According to MACE-MPA-0 (machine-learned potential), monoclinic ordered Sc0.5In0.5N (space group C2/m, No. 12) (remark: without LO-TO splitting) has a highest-frequency Γ mode without LO–TO splitting of 525 cm^-1.
At the r²SCAN level, a freestanding sheet of monoclinic ordered Hf0.5Ti0.5AsBr (space group Pm, No. 6) (number of layers: 2) (remark: doubtful) shows an electron affinity of 3.74 eV.
According to r2SCAN+D3(BJ), BiSbS3 (space group Cm) has an electron effective mass of 0.29 m_0.
According to r²SCAN, a S-on-P substitution (next to 3 Al and 1 P) in rhombohedral ordered Ga0.5Al0.5P (space group R3m, No. 160) (1 in every 14 substituted) has a ΔE_sub of 0.15 eV.
According to PBE+D3(BJ), a neutral W antisite on the Mo site (next to 6 S) in trigonal ordered W0.5Mo0.5STe (space group P3m1, No. 156) (vs. pure elements, 36 atoms/cell) has a formation energy E_f of 0.16 eV.
At the DFT-LDA level, a neutral Si-on-Ni antisite in NiSi2 (space group Fm-3m) (24-atom cell, Si-rich) (remark: doubtful: it includes the strain energy of another functional's geometry) shows a formation energy E_f of 1.38 eV.
According to PET-OMat-S (machine-learned potential), Sn2SiGe3 (space group Cm) has an average volume per atom of 27.1 Å³/atom.
At the DFT-LDA level, the (110) surface of cubic ordered Nb0.5Ta0.5Mo (space group Fm-3m, No. 225) (4.5 Å thick layer) shows a theoretical electronic band gap of 0.00 eV.
At the r²SCAN level, monoclinic IrNi2Cu2Al5 (space group Cm, No. 8) shows an average volume per atom of 13.7 Å³/atom.
At the PET-MAD-S 1.6 (machine-learned potential) level, the (11-20) surface of trigonal WSi3C4 (space group P3m1, No. 156) (4.7 Å thick layer) shows a surface energy σ of 2.59 J/m².
At the r²SCAN level, cassiterite (SnO2) (remark: doubtful: it includes the strain energy of another functional's geometry) shows a formation energy of -1.88 eV per atom. Measurements on it find a formation enthalpy of -581 kJ/mol (cassiterite, 298 K).
At the optB88-vdW level, the (11-20) surface of In2Ga3As5 (space group R3m) (8.3 Å film) shows an E_vac − E_VBM of 4.96 eV.
At the PET-OMat-S (machine-learned potential) level, a neutral Si vacancy in CoNi3Si8 (space group Pm-3m) (24-atom cell, from the pure elements) shows a formation energy E_f of 1.48 eV.
According to r²SCAN, the neutral Mg vacancy in rhombohedral MgBe4Au3 (space group R3, No. 146) (vs. pure elements, 32 atoms/cell) (remark: doubtful: it includes the strain energy of another functional's geometry) has a formation energy E_f of 1.35 eV.
According to r2SCAN+D3(BJ), an I-on-Se substitution (site 1 of 3) in monoclinic HfPtSe3Te (space group Pm, No. 6) (x_I = 8.33%) has a near-Fermi-level density of states (DOS, window half-width ≈ 0.4 eV) of 0.297 states/eV per atom.
At the GGA-PBE level, orthorhombic Ba2ZnPBi (space group Ima2, No. 46) shows a theoretical electronic band gap of 0.37 eV.
According to DFT-LDA, the (010) surface of Ta2AsP (space group Imm2) (6.8 Å film) has a near-Fermi-level density of states (DOS, window half-width ≈ 0.2 eV) of 0.511 states/eV per atom.
At the DFT-LDA level, a Ru-on-Co substitution in rhombohedral CoNiSi4 (space group R-3m, No. 166) (1 in every 4 substituted) shows a near-Fermi-level density of states (DOS, window half-width ≈ 0.4 eV) of 0.235 states/eV per atom.
According to r²SCAN, monoclinic PtPdNi2SiGe3 (space group Pm, No. 6) has a theoretical electronic band gap of 0.00 eV.
According to GGA-PBEsol, rhombohedral BiAs (space group R3m, No. 160) has an average volume per atom of 27.2 Å³/atom.
According to PET-OMat-S (machine-learned potential), a Sb-on-Zr substitution in monoclinic ordered Hf0.5Zr0.5S2 (space group P21/m, No. 11) (1 in every 4 substituted) has a ΔE_sub of 4.66 eV.
At the GGA-PBEsol level, CuAu-I Al0.5In0.5As shows a cell length a of 4.153 Å and a unit-cell edge length c of 5.878 Å.
According to PET-OMAD-S (machine-learned potential), monoclinic ordered Sc0.8Al0.2N (space group C2/m, No. 12) has a lowest optical phonon frequency at Γ (imaginary shown as negative) of 192.5 cm^-1.
According to r²SCAN, the (110) surface of tetragonal Ti2HfCN2 (space group I4/mmm, No. 139) (8.8 Å thick layer) has a surface energy σ of 1.37 J/m².
According to GGA-PBE, the (110) surface of cubic PbGe (space group F-43m, No. 216) (13.6 Å thick layer) has an E_vac − EF of 4.27 eV.
According to DFT-LDA, the (010) surface of orthorhombic In3PAs2 (space group Imm2, No. 44) (19.0 Å thick layer) has a theoretical Eg (direct) of 0.496 eV. As measured, bulk In3PAs2 (alloy, F-43m) has a band gap of 0.7 eV (0 K, transmission edge and photoluminescence).
According to GGA-PBEsol, a neutral Ag vacancy in chalcopyrite AgGaS2 (space group I-42d) (32-atom cell, from the pure elements) has a formation energy E_f of 1.00 eV.
At the GGA-PBEsol level, the (11-20) surface of hexagonal ZrWC2 (space group P-6m2, No. 187) (4.6 Å thick layer) shows a surface energy σ of 3.47 J/m².
According to RPBE+D3, a neutral Au antisite on the P site in trigonal Li2AuP (space group P-3m1, No. 164) (+1.2% biaxial strain in the (0001) plane of the ordered structure, 72-atom supercell, referenced to the pure elements) (remark: doubtful: it includes the strain energy of another functional's geometry) has a formation energy E_f of 1.48 eV.
At the r²SCAN level, the (001) surface of orthorhombic FeB (space group Pnma, No. 62) (9.9 Å thick layer) shows a near-Fermi-level density of states (DOS, window half-width ≈ 0.2 eV) of 0.510 states/eV per atom, a spin polarisation of the electronic states near the Fermi level of -40.34 % and a max. atomic spin moment ms of 2.506 μ_B.
At the GGA-PBE level, a (110) film of CoFe (about 10 Å thick, with Hf for the outermost Fe) shows a near-Fermi-level density of states (DOS, window half-width ≈ 0.2 eV) of 0.636 states/eV per atom, a spin polarisation of the electronic states near the Fermi level of -11.81 % and a max. atomic spin moment ms of 2.827 μ_B.
At the DFT-LDA level, a neutral In antisite on the Cu site in tetragonal AgCuIn4 (space group I422, No. 97) (vs. pure elements, 24 atoms/cell) (remark: doubtful: it includes the strain energy of another functional's geometry) shows a formation energy E_f of -0.03 eV.